With HSE06, we obtain for niningerite (MgS) a theoretical energy band gap of 3.8 eV.
With HSE06, we obtain for Y2O2Se (P-3m1) a theoretical energy band gap of 3.2 eV.
With DD-r2SCANH with spin-orbit coupling, we obtain for ordered Mg₀.₅Cd₀.₅Se (I-42d) a theoretical energy band gap of 3.1 eV.
With r2SCAN, we obtain for Mg4RhGa3 (Pmm2) a theoretical energy band gap of 0.0 eV.
With r2SCANh, we obtain for Sn₃GeO₅ (P2₁) a theoretical energy band gap of 2.4 eV.
Calculations on Tm₄NiHg (F-43m) with r2SCAN (remark: 4f levels left out) yield a theoretical energy band gap of 0.0 eV.
With HSE06, we obtain for Mg₂CdS₃ (P-3m1) a theoretical energy band gap of 2.8 eV.
Calculations on LiScSi₂ (Cmcm) with r2SCAN yield a theoretical energy band gap of 0.0 eV.
With HSE06, we obtain for double perovskite NiMnSc₂O₆ a theoretical energy band gap of 3.3 eV.
With HSE06, we obtain for AuAlO2 (R-3m) a theoretical energy band gap of 1.8 eV.
With HSE06, we obtain for Cd₃TeSe₂ (Fdd2) a theoretical energy band gap of 1.4 eV.
Calculations on NaAcS₂ (R-3m) with HSE06 yield a theoretical energy band gap of 3.6 eV.
With r2SCAN+U, we obtain for Ni₃(PO₄)₂ (Cmce) a theoretical energy band gap of 3.6 eV. Measurements on Ni3(PO4)2 (P21/c) find a band gap of 4.74 eV (powder, diffuse reflectance).
Calculations on SrIn₁₂O₁₉ (P6₃/mmc) with HSE06 yield a theoretical energy band gap of 1.8 eV.
Calculations on Ca₃SnSe₄ (R-3m) with HSE06 yield a theoretical energy band gap of 2.1 eV.
With r2SCAN, we obtain for ordered SrSe₀.₇₅S₀.₂₅ (R-3m) a theoretical energy band gap of 2.7 eV.
Calculations on Zr(SeO₄)₂ (Pnma) with r2SCAN yield a theoretical energy band gap of 3.6 eV.
Calculations on Mg₇Au₂Sn (R-3m) with r2SCAN yield a theoretical energy band gap of 0.0 eV.
With HSE06, we obtain for Sr₄PtO₆ (R-3c) a theoretical energy band gap of 4.0 eV.
Calculations on AgIn3P2Te2 (P-4m2) with HSE06 yield a theoretical energy band gap of 0.7 eV.
Calculations on BaThN₂ (P6₃/mmc) with r2SCAN yield a theoretical energy band gap of 0.7 eV.
With HSE06, we obtain for Ba2LaAg5S6 (C2/m) a theoretical energy band gap of 2.2 eV.
Calculations on AgScSe₂ (P3m1) with r2SCAN yield a theoretical energy band gap of 1.4 eV.
With HSE06, we obtain for olivine-type Ca₂SiSe₄ a theoretical energy band gap of 3.5 eV.
With r2SCAN0, we obtain for ScMoO₄ (Pbcn) a theoretical energy band gap of 2.6 eV.
Calculations on Th₅Ge₄Se (Immm) with r2SCAN yield a theoretical energy band gap of 0.0 eV.
With G0W0 with spin-orbit coupling, we obtain for SrMoO4 (C2/m) a theoretical energy band gap of 7.3 eV.
Calculations on ZrIrBi (F-43m) with HSE06 yield a theoretical energy band gap of 0.9 eV.
Calculations on MgGeP₂ (I-42d) with DD-r2SCANH with spin-orbit coupling yield a theoretical energy band gap of 2.3 eV. As measured, MgGeP2 (sphalerite, F-43m) has a band gap of 2.0 eV.
With DD-r2SCANH with spin-orbit coupling, we obtain for Li2CaGeO4 (I-42m) a theoretical energy band gap of 8.0 eV.
Calculations on InNbO4 (P2/c) with HSE06 yield a theoretical energy band gap of 4.8 eV.
With HSE06, we obtain for HgGa₄P₄Se (Cm) a theoretical energy band gap of 2.0 eV.